Simulation summary

crystal	space group	system	functional	remark	result	lab value
CrN3NbZr	P3m1	-	MACE-MPA-0 (machine-learned potential)	-	volume per atom 10 A^3/atom	-
N5Sc4Y	I4/mmm	-	PBEsol	-	volume per atom 12 A^3/atom	-
2H-carborundum	-	started as wurtzite	GFN1-xTB (tight binding)	-	structural energy difference relative to the Cm form -134.5 meV per atom	-
low-temperature germanium disulphide	Fdd2	-	LDA	-	heat of formation -0.4 eV/atom	GeS2 (P21/c): formation enthalpy -125 kJ/mol, or -0.431 eV per atom (at 298 K, by fluorine bomb calorimetry)
LiNbO3-type zinc tin trioxide	-	-	r²SCAN	-	calculated band gap 2.0 eV	band gap 3.4 eV
ordered Ge0.375Si0.625	Cm	+3% uniaxial strain along [100]	Tersoff (force field)	-	strain energy E_s 9.241 meV per atom; uniaxial stress (+ tensile, − compressive) 4.670 GPa	-
GeO8Ti2Zr	P2	-1.5% uniaxial strain along [010]	LDA	-	strain energy E_s 1.307 meV per atom; uniaxial stress (+ tensile, − compressive) -2.409 GPa	-
ordered Hf0.75Zr0.25O2	P-4m2	+1% uniaxial strain along [100]	PET-OMat-S+D3(BJ) (machine-learned potential)	-	strain energy E_s 0.811 meV per atom; uniaxial stress (+ tensile, − compressive) 2.371 GPa	-
CuNiSe2	P3m1	-	PET-OMat-S (machine-learned potential)	without LO-TO splitting	ω_max(Γ) 248 1/cm	-
TaNbSe8	P422	-	PET-OMat-S (machine-learned potential)	without LO-TO splitting	ω_max(Γ) 251 1/cm	-
GaB5P6	Cm	-	PBE	doubtful: the gap is so narrow that the bands may be crossed or inverted	calculated minimum direct band gap 0.430 eV	-
Co9NbTiW	P4mm	-	PBEsol	-	calculated band gap 0.0 eV	-
Cu2GaO4Sc	P-31m	-	LDA	doubtful: it includes the strain energy of another functional's geometry	heat of formation -2.1 eV/atom	-
alpha-nickel sulphide	P63/mmc	+3.6% biaxial strain in the (0001) plane, other dimensions held	PBE	without LO-TO splitting	ω_max(Γ) 242 1/cm	unstrained NiS (R3m): highest zone-centre phonon 370 cm⁻¹ (Raman)
nickelous oxide	R-3m	-	mBJ	-	maximum spin magnetic moment on a single atom 1.716 Bohr magnetons	ordered moment 2 μB (rhombohedral, for Ni, neutron diffraction)
chalcopyrite AgInS2	I-42d	-	SevenNet-0 (machine-learned potential)	-	volume per atom 25 A^3/atom	volume 24.16 Å³/atom (diffraction)
AgO4I	I-42m	-	PBE+D3(BJ)	-	a-axis length 5.211 Å; ρ_calc 5.138 g/cm3	AgO4I (I41/a): density 5.57 g/cm³
As2Ba2Eu2O	Cmce	-	PBE+U	-	heat of formation -1.6 eV/atom	-
Ca2O6TiZr	P4mm	-	PBE	-	lowest zone-center optical phonon frequency (negative if imaginary) 110.1 1/cm	-
VW4Si10	I4/mmm	+2% biaxial strain in the (100) plane	PET-OMAD-S (machine-learned potential)	-	volume per atom 14 A^3/atom	-
IP2S4Sc	P4/mmm	at 6 GPa	SCAN	-	density of states N(E) averaged over approximately E_F ± 0.2 eV 0.233 states/eV per atom	-
anatase-type zirconium(IV) oxide	-	-	SCAN	-	volume per atom 14 A^3/atom	ZrO2 (P21/c): volume 11.88 Å³/atom (diffraction)
In2SeS	R3m	+1.5% uniaxial strain along [0001]	HSE06@PBE	-	calculated band gap 1.2 eV	-
CoNiPd	I4mm	-	PBE	-	a-axis length 2.631 Å; c-axis lattice parameter 10.83 Å; ρ_calc 9.927 g/cm3; mean NN distance 2.513 Å	-